Calculated properties

With DFT-PBEsol, we obtain for Al2PAs (R3m) (-3% uniaxial strain along [0001]) a volume of 21 Å^3/atom. Calculations on Zr₂PdNi (No. 123) with DFT-PBEsol yield a DOS within ~0.2 eV of EF of 1.187 states/eV per atom, a mean Fermi velocity ⟨vF⟩ of 3.514 10⁵ m/s, a GH of 13.58 GPa, a VRH-averaged elastic modulus E of 39.55 GPa, a C11 of 155.9 GPa and a C12 of 145.9 GPa. With mBJ, we obtain for Mg₂ZnO₃ (No. 164) (uniaxial strain ∥ [0001]: +1%) a harmonic mean of the directional hole effective masses of 1.387 m0. Calculations on body-centered cubic W (-1.5% isotropic strain within the (110) plane) with DFT-PBEsol yield a volume of 15 Å^3/atom. Measurements on unstrained W (Im-3m) find a volume of 15.85 Å³/atom (diffraction). With DFT-r2SCAN, we obtain for ordered Sn₀.₄Ge₀.₂Si₀.₄ (No. 44) (uniaxial strain ∥ [100]: -1.2%) a computed bandgap of 0.0 eV. With DFT (LDA), we obtain for Zn8SnSiGe2 (I4/mmm) a ΔHf of 0.1 eV/atom. With SevenNet-0 (machine-learned potential), we obtain for FeZrO3 (R-3) (remark: not the ground state) a GH of 25.36 GPa, a VRH-averaged elastic modulus E of 71.38 GPa, a νH of 0.407, a polycrystalline longitudinal elastic wave velocity vl of 5.596 km/s, an aggregate shear-wave velocity VS of 2.212 km/s and a ΘD (elastic) of 321.5 K. Calculations on rocksalt MgO with DFT-PBE yield a D_calc of 3.478 g/cm³, a mean distance to the closest neighbouring atom of 2.127 angstrom, a unit cell dimension a of 4.254 angstrom and an average O-site bond length (6 nearest neighbors) of 2.127 angstrom. Measurements on it find a density of 3.58 g/cm³ (magnesia) and a = 4.213 Å (bulk). Calculations on ordered Mg₀.₅Cd₀.₅S (No. 160) with PET-OMat-S (machine-learned potential) (remark: without LO-TO splitting) yield an ω_max(Γ) of 322 1/cm. With DFT-PBEsol, we obtain for GeCS₄ (No. 82) a harmonic mean of the directional hole effective masses of 0.461 m0, a GH of 25.09 GPa, a VRH-averaged elastic modulus E of 60.78 GPa, a C11 of 66.41 GPa and a C12 of 2.53 GPa. With DFT-PBEsol, we obtain for LaInGa (P-6m2) (-1.5% biaxial strain in the (10-10) plane) a volume of 25 Å^3/atom. With SCAN, we obtain for Ta₆AgAl (No. 200) (+1.5% (001) biaxial strain, out-of-plane dimension fixed) a DOS within ~0.2 eV of EF of 1.302 states/eV per atom. With DFT-PBEsol, we obtain for Co₃PdSi₄ (No. 146) (remark: doubtful: it includes the strain energy of another functional's geometry) a ΔHf of -0.6 eV/atom. Calculations on ordered Ge₀.₅Si₂.₅N₄ (No. 216) with DFT (LDA) (remark: doubtful: it includes the strain energy of another functional's geometry) yield a ΔHf of -1.3 eV/atom. With PET-OMat-S (machine-learned potential), we obtain for Cs₂AuAlI₆ (No. 123) a volume of 41 Å^3/atom. Calculations on GePbCSn (No. 115) (-2.4% (001) biaxial strain, out-of-plane dimension fixed) with DFT (LDA) (remark: doubtful) yield a DOS within ~0.2 eV of EF of 0.216 states/eV per atom. Calculations on ErCoAgB₂ (No. 119) with DFT-PBEsol yield a volume of 12 Å^3/atom. With DFT-PBEsol, we obtain for NaSn3 (Pm-3m) a bulk modulus B0 of 44 GPa. With DFT-PBEsol, we obtain for Sr2CoVO6 (P4/mmm) a volume of 11 Å^3/atom. With DFT-HSE06, we obtain for Mg₄Sn₃SiN₈ (No. 156) a computed lowest direct bandgap of 0.874 eV. With DFT-PBEsol, we obtain for ZnCuTe₂ (No. 123) a DOS within ~0.4 eV of EF of 0.468 states/eV per atom. Calculations on ordered Sn₀.₇₅Si₀.₂₅O₂ (No. 148) with SevenNet-0 (machine-learned potential) yield a volume of 10 Å^3/atom. Calculations on TaCuAl₂ (No. 139) with DFT-PBEsol (remark: without LO-TO splitting) yield an ω_max(Γ) of 351 1/cm. Calculations on Sc4InAl2N7 (R3m) (+0.75% uniaxial strain along [1-100]) with PET-OMat-S (machine-learned potential) yield a volume of 11 Å^3/atom.